First-principles data

Crystal, Symmetry, Method, Remark, Result, observed
A15 V3Ir, Pm-3n, BEEF-vdW, -, "sound velocity, longitudinal 6.16 km s⁻¹; transverse sound velocity v_t 3.41 km s⁻¹; Debye temperature T_D 471 K", "Debye temperature = 460 K (calorimetric, specific heat)"
ilmenite NiO₃Ti, -, HSE06+D3, D3 may have made this false, "calculated smallest direct band-gap energy E_g,dir 4.38 eV", -
trigonal As₂Mn₂Sr, #164, PBE0, -, calculated bandgap 1.76 eV, -
cubic BLi₂Pd₃, #212, r2SCAN, -, E_f -0.45 eV atom⁻¹, -
D022 Al₃Ti, #139, "PET-OMATPES (a learned potential that was trained on r²SCAN), at its own relaxed structure and not DFT's", -, atomic volume 15.7 Å^3/atom, -
huntite-type B₄Fe₃GdO₁₂, -, optB86b-vdW, in its own antiferromagnetic order, net magnetic moment μ 0.00 μB per atom, -
zinc-blende CdTe, -, PBEsol, without LO-TO splitting, highest phonon wavenumber at q = 0 (without LO–TO splitting) 141 cm-1, highest zone-centre phonon = 141 cm⁻¹ (Raman scattering)
monoclinic Te₃Tl₂, #9, "HSE06, corrected for spin-orbit coupling", -, E_f -0.14 eV atom⁻¹, "Te3Tl2 (C2/c): formation enthalpy = -90.2 kJ/mol (at 298 K, by electromotive force measurements)"
wurtz-stannite AgCd₂GaS₄, -, B3LYP, -, "calculated smallest direct band-gap energy E_g,dir 2.32 eV", "optical gap = 2.15 eV (orthorhombic, 300 K)"
SrB6, Pm-3m, RPBE, -, E_f -0.45 eV atom⁻¹, formation enthalpy = -50.4 kcal/mol (298 K)
orthorhombic B₃Ba₅FO₉, #62, PBE0, -, atomic volume 16.3 Å^3/atom, "volume = 16.12 Å³/atom (293 K, diffraction)"
cubic EuO₃Ti, -, r2SCAN, -, spin magnetic moment of Eu 6.62 μ_B, -